DFT results

BaAg2Pb [R-3m], -3% uniaxial strain along [0001]; PET-OMat-S (machine-learned potential); volume per atom: 30.2 Å³/atom
Pb₇S₆Se [C2/m]; GGA-PBEsol; volume per atom: 26.1 Å³/atom
GeSiCSn [Pmm2], pressurized to 4.5 GPa; rev-vdW-DF2; volume per atom: 17.9 Å³/atom
SrRuO₃ [Pnma]; GGA-PBEsol; volume per atom: 11.9 Å³/atom [lab value: volume = 12.08 Å³/atom (diffraction)]
VNb₂CN₂ [C2/m], pressurized to 8 GPa; GGA-PBE; volume per atom: 10.0 Å³/atom
39R-SiC, biaxially strained by +3% in the (0001) plane; PET-OMAD-S (machine-learned potential); volume per atom: 10.9 Å³/atom [lab value: unstrained SiC (P3m1): volume = 10.34 Å³/atom (diffraction)]
K2WBr3I3 [R3m]; PET-OMat-S (machine-learned potential); volume per atom: 38.9 Å³/atom
Sn₅Ge₇Si₄ [P3m1]; DFT-LDA; volume per atom: 24.4 Å³/atom
CsCl-type VMn; SCAN; volume per atom: 11.7 Å³/atom [lab value: volume = 12.19 Å³/atom (diffraction)]
CdZnS₂ [P6̄m2]; MACE-MPA-0 (machine-learned potential); volume per atom: 22.7 Å³/atom
Sr₂ZrHfO₆ [I4/m]; GGA-PBE; volume per atom: 14.1 Å³/atom
BaPbTi₂O₆ [Amm2]; GGA-PBEsol; volume per atom: 12.6 Å³/atom